Calculated properties

According to PBE, GaAl2N3 in I4/mmm (-1.5% biaxial strain in the (100) plane) has a theoretical Eg^dir of 3.117 eV. Experimentally, GaAl2N3 (alloy, P63mc) has a band gap of 4.87 eV (film, optical transmittance and reflectance).
At the GLLB-SC level, Be2C in Fm-3m (-0.8% biaxial strain in the (001) plane) shows a theoretical Eg^dir of 5.436 eV.
At the GW (G0W0 from PBE) level, rock-salt CaSe in Fm-3m (at 6 GPa) shows a theoretical Eg^dir of 4.362 eV. Experimentally, CaSe (NaCl type, Fm-3m) at ambient pressure has a smallest direct gap of 4.9 eV (single crystal, 2 K, direct gap at X point).
At the GLLB-SC level, cubic BaF2 (at 12 gigapascals) shows a theoretical Eg^dir of 12.49 eV. In experiments on BaF2 (Fm-3m) at ambient pressure, the smallest direct gap is 11.0 eV (far-UV reflectance).